First-principles data

orthorhombic AlGe8Sb (Imm2) was studied in HSE06, where its computed direct band gap equals 0.75 eV.
Cs2Mg2(SO4)3 (P213) was studied in HSE06, where its computed direct band gap equals 7.84 eV, its computed fundamental gap including spin–orbit effects equals 7.83 eV, its ρ_calc equals 3.76 g/cc and its energy above the convex hull of competing phases equals -16 meV atom⁻¹.
Within HSE06, orthorhombic GaNOZn (Pmc21) is found to have a computed direct band gap of 1.82 eV.
cubic cesium tin hydride Cs2SnH6 (Fm-3m) was studied in r²SCAN, where its computed direct band gap equals 2.55 eV.
Within HSE06, BeTe (P63mc) is found to have a computed direct band gap of 3.69 eV. Experimentally, BeTe (F-43m) has a smallest direct gap of 4.2 eV.
monoclinic potassium cadmium telluride K2Cd2Te3 (C2/c) was studied in HSE06, where its computed direct band gap equals 2.02 eV. Experiment gives K2Cd2Te3 (P21/c) a band gap of 1.93 eV (optical).
monoclinic lanthanum silver titanium oxide LaAgTi2O6 (Pc) was studied in r2SCANh, where its computed direct band gap equals 2.79 eV, its computed fundamental gap including spin–orbit effects equals 2.76 eV, its ρ_calc equals 6.25 g/cc and its energy above the convex hull of competing phases equals 22 meV atom⁻¹.
tetragonal magnesium cadmium arsenide MgCd2As2 (I41/acd) was studied in HSE06, where its computed direct band gap equals 0.76 eV.
Ca3Al2Cr3O12 (Ia-3d) was studied in r2SCANh, where its computed direct band gap equals 1.98 eV, its ρ_calc equals 3.88 g/cc and its energy above the convex hull of competing phases equals 53 meV atom⁻¹.
orthorhombic GeSbSe (Pnna) was studied in r2SCAN+rVV10, where its computed direct band gap equals 1.38 eV.
monoclinic Ga3H4InO8 (Pm) was studied in HSE06, where its computed direct band gap equals 4.61 eV.
Within HSE06, NaGa3N3H (Cmc21) is found to have a computed direct band gap of 3.58 eV, a ρ_calc of 4.81 g/cc and an energy above the convex hull of competing phases of 80 meV atom⁻¹.